HSE06 gives ordered Si₀.₅Ge₀.₅ [Amm2] (+1.5% shear strain between [100] and [001]) a calculated band gap of 0.92 eV. In experiments on Si0.5Ge0.5 (alloy, amorphous), the optical gap is 1.43 eV (film, hydrogenated a-Si,Ge:H, about 50 at.% Ge, magnetron sputtered, Tauc plot).
HSE06 gives CsAuCdTe₂ [Cmme] a lattice constant a of 7.158 Å, a lattice constant b of 15.14 Å, a lattice constant c of 7.059 Å, a density of 6.057 g/cm³ and a mean distance to the nearest neighbour of 2.940 Å.
r²SCAN predicts that In₃Al₂P₂As₃ [Imm2] (+4.5% shear strain between [100] and [001]) has an energy relative to the unstrained cell of 7.464 meV/atom and a shear stress of 2.121 GPa.
vdW-DF-cx gives NbWS₄ [Amm2] a volume of 18.4 Å³ per atom.
LDA predicts that half-Heusler HfIrSb [F-43m] has a lowest optical phonon at the zone centre (negative if imaginary) of 168.5 cm⁻¹.
LDA gives wurtzite GaN [P63mc] (+6.75% shear strain between [1-100] and [11-20]) (remark: without LO-TO splitting) a top optical phonon of 697 cm⁻¹. Experimentally, unstrained GaN (P63mc) has a highest zone-centre phonon of 692 cm⁻¹ (300 K, inelastic x-ray scattering).
HSE06 gives Y₂In₂S [R3̄m] (remark: without LO-TO splitting) a top optical phonon of 321 cm⁻¹.
evGW@r2SCAN predicts that MgZn3STe3 [Pm] has a calculated band gap of 1.99 eV.
r²SCAN predicts that ordered Zn₀.₂₅Cd₀.₇₅Se [P4̄3m] has a mean lattice thermal conductivity at 300 K of 5.729 W/(m K) and a mean lattice thermal conductivity at 300 K with a single isotope of each element of 5.847 W/(m K).
PBEsol predicts that NaLiSrBr4 [Cm] has a lowest optical phonon at the zone centre (negative if imaginary) of 28.27 cm⁻¹.
HSE06 gives Be₃ZnTe₄ [P4̄3m] a calculated band gap of 2.74 eV.
HSE12 gives LuCaPO [R3̄m] a calculated smallest direct gap of 3.050 eV.
HSE06 gives L12 Ni₃Fe [Pm3̄m] (+2.4% biaxial strain in the (001) plane) a lowest optical phonon at the zone centre (negative if imaginary) of 192.6 cm⁻¹.
rVV10 predicts that Hf3S4Te2 [C2/m] (+1% biaxial strain in the (100) plane) has a lowest optical phonon at the zone centre (negative if imaginary) of 46.23 cm⁻¹.
PBEsol predicts that B3PAsSb [Imm2] has a hole mass (harmonic mean over directions) of 0.239 m_e, a shear modulus (Hill average) of 117.0 GPa, a Young's modulus (Hill average) of 272.3 GPa, a Poisson's ratio (Hill average) of 0.164 and a Vickers hardness (empirical estimate) of 17.66 GPa.
HSE06 predicts that HfNb₅Pd₂ [Immm] (+1% biaxial strain in the (100) plane) has a density of states within about 0.2 eV of the Fermi level of 0.832 states/eV per atom, an energy relative to the unstrained cell of 1.486 meV/atom and a mean in-plane stress, positive in tension of 1.287 GPa.